{"formula": "tetragonal ZnAg3Y4", "sg": "P4/mmm", "case": "+2% isotropic strain within the (001) plane", "xc": "hybrid DFT (HSE06)", "density of states within about 0.2 eV of the Fermi level [states/eV per atom]": 0.475}
{"formula": "tetragonal Zn3Mn2Zr", "sg": "P4/mmm", "case": "-2% isotropic strain within the (001) plane", "xc": "DFT (r2SCAN)", "net moment [μB per atom]": 0.00}
{"formula": "orthorhombic SnFeMn", "sg": "Pnma", "case": "-3.6% isotropic strain within the (001) plane", "xc": "DFT (PBEsol)", "net moment [μB per atom]": 1.56}
{"formula": "Sc2TiInO6", "sg": "R3", "xc": "hybrid DFT (HSE06)", "computed band gap [eV]": 0.00}
{"formula": "cubic PbIn2", "sg": "Fm-3m", "xc": "DFT (r2SCAN)", "volume [Å³ per atom]": 32.8}
{"formula": "C31H16Br2N9", "sg": "P-1", "case": "at 3 GPa", "xc": "HSE06+D3(BJ)", "remark": "doubtful: the cell isn't fully relaxed", "computed smallest direct gap [eV]": 0.228}
{"formula": "monoclinic NiCoGeSi", "sg": "Pm", "case": "-0.5% isotropic strain within the (001) plane", "xc": "DFT-LDA", "density of states within about 0.2 eV of the Fermi level [states/eV per atom]": 0.353}
{"formula": "trigonal Ge3Si2C", "sg": "P3m1", "case": "+2% isotropic strain within the (10-10) plane", "xc": "DFT (PBEsol)", "volume [Å³ per atom]": 18.6}
{"formula": "rhombohedral Ga2Ge3S3Te3", "sg": "R3m", "xc": "rVV10", "volume [Å³ per atom]": 24.8}
{"formula": "triclinic C6H5FN2", "sg": "P-1", "xc": "r²SCANh", "computed smallest direct gap [eV]": 4.512}
{"formula": "tetragonal Cu9Mn2Sb", "sg": "P4/mmm", "case": "at a pressure of 3 GPa", "xc": "DFT-LDA", "density of states within about 0.4 eV of the Fermi level [states/eV per atom]": 0.604, "spin polarisation near the Fermi level [%]": -46.69, "largest spin moment on one atom [μB]": 3.360}
{"formula": "tetragonal Ag5SbO4Se", "sg": "P4/nmm", "xc": "TM", "density of states within about 0.4 eV of the Fermi level [states/eV per atom]": 0.115}
{"formula": "tetragonal Fe2Ca3O5Br2", "sg": "I4/mmm", "xc": "DFT (PBEsol)", "spin polarisation near the Fermi level [%]": -39.09, "largest spin moment on one atom [μB]": 2.765}
{"formula": "tetragonal InPt3", "sg": "I4/mmm", "case": "+0.8% uniaxial strain parallel to [110]", "observed": "unstrained InPt3 (Pm-3m): volume 15.86 Å³/atom (diffraction)", "xc": "DFT (r2SCAN)", "volume [Å³ per atom]": 16.3}
{"formula": "orthorhombic CBr2Se4", "sg": "Pna21", "case": "+1.5% uniaxial strain parallel to [010]", "xc": "rVV10", "remark": "doubtful: it relaxed to a cell whose proportions differ from the given one's by over 8%", "mean electron mass [electron masses]": 0.46}
{"formula": "trigonal Al5Ni4Co", "sg": "P3m1", "xc": "DFT-LDA", "volume [Å³ per atom]": 12.1}
{"formula": "orthorhombic TaHf2VSi4", "sg": "Pmmm", "case": "at a pressure of 3 GPa", "xc": "DFT (r2SCAN)", "density of states within about 0.2 eV of the Fermi level [states/eV per atom]": 0.442}
{"formula": "rhombohedral Al2In4P3Sb2As", "sg": "R3", "case": "-1.5% isotropic strain within the (10-10) plane", "xc": "evGW@r²SCAN", "computed smallest direct gap [eV]": 0.505}
{"formula": "Ru8Ge", "sg": "I4/mmm", "xc": "SevenNet-l3i5 (machine-learned potential)", "energy of formation [eV per atom]": 0.04}
{"formula": "Nb4CrMoB4", "sg": "P4/m", "xc": "SCAN+rVV10", "density of states within about 0.2 eV of the Fermi level [states/eV per atom]": 0.312}
{"formula": "tetragonal ordered Cr2In0.5Ga0.5", "sg": "P4/nmm", "xc": "DFT (r2SCAN)", "remark": "doubtful", "energy of formation [eV per atom]": 0.16}
{"formula": "Hg2Mg5S4Se3", "sg": "R3m", "xc": "MS1", "mean electron mass [electron masses]": 0.17}
{"formula": "C4H16Cl6N2Pt", "sg": "Immm", "case": "at 4 GPa", "xc": "rVV10", "mean electron mass [electron masses]": 0.96}
{"formula": "orthorhombic CrAg2Se2F", "sg": "Pmmn", "case": "non-spin-polarized", "xc": "DFT (r2SCAN)", "lattice constant a [Å]": 3.305, "lattice constant b [Å]": 4.686, "lattice constant c [Å]": 13.46, "density [g/cm³]": 7.083, "mean distance to the nearest neighbour [Å]": 2.434}